DFT results

SrTe in P6<sub>3</sub>/mmc, hexagonal by sX-LDA => calculated band-gap energy 2.21 eV [experimental value: SrTe (Fm-3m): smallest direct gap = 3.6 eV (optical spectroscopy)]
β-YF3-type GdF<sub>3</sub>(100) surface, t<sub>film</sub> = 9.8 Å by HSEsol (remark: doubtful: it includes the strain energy of another functional's geometry) => surface energy per unit area 1.05 J m⁻²
Y<sub>2</sub>Cr<sub>3</sub>Al in R-3m, rhombohedral by hybrid DFT (HSE06) (remark: doubtful: it includes the strain energy of another functional's geometry) => formation energy from the elements 0.80 eV/atom
ordered PdSe<sub>0.25</sub>S<sub>1.75</sub> in R3, rhombohedral by DFT (r2SCAN) => average volume per atom 17.7 Å^3/atom